Calculated properties

| Crystal | Space group | System | Functional | Remark | Result | experiment |
|---|---|---|---|---|---|---|
| Co2Ni3Cu2 | Cm | +0.8% uniaxial strain along [001] | DFT-PBEsol | - | density of states within about 0.2 eV of the Fermi level 1.116 states/eV per atom; spin polarisation near the Fermi level -68.19 %; largest spin moment on one atom 1.666 μB; energy relative to the unstrained cell 0.379 meV/atom; uniaxial stress, positive in tension 1.411 GPa | - |
| face-centered cubic Ni | - | - | DFT-PBE | - | density of states within about 0.2 eV of the Fermi level 1.674 states/eV per atom; mean Fermi velocity 2.844 10⁵ m/s; spin polarisation near the Fermi level -79.24 %; largest spin moment on one atom 0.702 μB | ordered moment 0.62 μB (for Ni, neutron scattering) |
| CaSn2ZnS4 | P4mm | at 2 GPa | optB88-vdW | - | density of states within about 0.2 eV of the Fermi level 0.183 states/eV per atom | - |
| Ga3B2P3Sb2 | R3m | - | DFT (r2SCAN) | doubtful: the k-mesh, or the interpolation on it, may be too coarse | density of states within about 0.2 eV of the Fermi level 0.097 states/eV per atom | - |
| Hf2Fe4SnC | P4/mmm | on the lattice of Ti2Fe4SnC | RPBE | doubtful | density of states within about 0.2 eV of the Fermi level 0.208 states/eV per atom | - |
| MoZr4N5 | Immm | - | DFT (r2SCAN) | - | density of states within about 0.2 eV of the Fermi level 0.413 states/eV per atom | - |
| CoFe2Ni | P3m1 | constrained to the CoPd2Ni lattice | DFT (r2SCAN) | - | density of states within about 0.2 eV of the Fermi level 1.035 states/eV per atom; mean Fermi velocity 2.430 10⁵ m/s; spin polarisation near the Fermi level -73.10 %; largest spin moment on one atom 3.006 μB | - |
| TaMoS4 | - | sheet | DFT-PBEsol | - | density of states within about 0.2 eV of the Fermi level 0.449 states/eV per atom | - |